{"formula": "AgPd2Ca2", "sg": "Immm", "xc": "GGA-PBEsol", "volume [Å3/atom]": 21.2}
{"formula": "Pd3Se4", "sg": "C2/m", "xc": "GGA-PBEsol", "volume [Å3/atom]": 18.9}
{"formula": "TaYN2O", "sg": "Pmc21", "xc": "HSE", "volume [Å3/atom]": 13.0}
{"formula": "V5Ti", "sg": "C2/m", "xc": "GGA-PBEsol", "volume [Å3/atom]": 13.5}
{"formula": "ordered Nb5Mo0.5W0.5Sn2", "sg": "I-42m", "xc": "PET-OMAD-S (machine-learned potential)", "volume [Å3/atom]": 17.8}
{"formula": "La4PSe3", "sg": "I4/mmm", "xc": "GGA-PBEsol", "volume [Å3/atom]": 27.1}
{"formula": "Ti5Co4Al", "sg": "P4/mmm", "xc": "PET-OMat-S (machine-learned potential)", "volume [Å3/atom]": 13.9}
{"formula": "AsP3", "sg": "R3", "xc": "HSE", "volume [Å3/atom]": 20.2}
{"formula": "La2AsTe", "sg": "Pmmn", "xc": "r²SCAN", "volume [Å3/atom]": 32.0}
{"formula": "Rh3Ru", "sg": "I4/mmm", "xc": "PET-OMat-S (machine-learned potential)", "volume [Å3/atom]": 14.0}
{"formula": "Fe3Pt4Ni2", "sg": "C2/m", "xc": "r²SCAN", "volume [Å3/atom]": 13.4}
{"formula": "Na3Ba2CaSb2Bi", "sg": "Amm2", "xc": "PET-OMAD-S+D3(BJ) (machine-learned potential)", "volume [Å3/atom]": 30.5}
{"formula": "SnCa3", "sg": "P63/mmc", "xc": "GGA-PBEsol", "volume [Å3/atom]": 30.1}
{"formula": "BaSrYTaO6", "sg": "I-4", "xc": "MACE-MPA-0 (machine-learned potential)", "volume [Å3/atom]": 15.1}
{"formula": "Hf2TiWCrN5", "sg": "Imm2", "xc": "SevenNet-0 (machine-learned potential)", "volume [Å3/atom]": 10.5}
{"formula": "Nb2TaSr4LiO12", "sg": "I4/mmm", "xc": "MACE-MPA-0 (machine-learned potential)", "volume [Å3/atom]": 13.5}
{"formula": "Mg6STe5", "sg": "C2/m", "xc": "N12", "volume [Å3/atom]": 23.9}
{"formula": "MnFe2Ge", "sg": "F-43m", "xc": "GGA-PBEsol", "volume [Å3/atom]": 11.1}
{"formula": "SnY4SbSe2", "sg": "P2/m", "xc": "GGA-PBEsol", "volume [Å3/atom]": 26.0}
{"formula": "Ni2Ru2Mo", "sg": "Fmm2", "xc": "MACE-MPA-0 (machine-learned potential)", "volume [Å3/atom]": 13.2}
{"formula": "Zn3As2O8", "sg": "P-1", "experimental value": "Zn3As2O8 (P21/c): volume = 13.25 Å³/atom (diffraction)", "xc": "GGA-PBEsol", "volume [Å3/atom]": 12.3}
{"formula": "ordered Ba0.5Sr0.5RhCoSn2", "sg": "Imma", "xc": "GGA-PBEsol", "volume [Å3/atom]": 21.1}
{"formula": "HgGeS", "sg": "Pmn21", "xc": "PET-OMAD-S (machine-learned potential)", "volume [Å3/atom]": 22.5}
{"formula": "titanium tritelluride (TiTe3)", "sg": "P21/m", "xc": "rev-vdW-DF2", "volume [Å3/atom]": 26.9}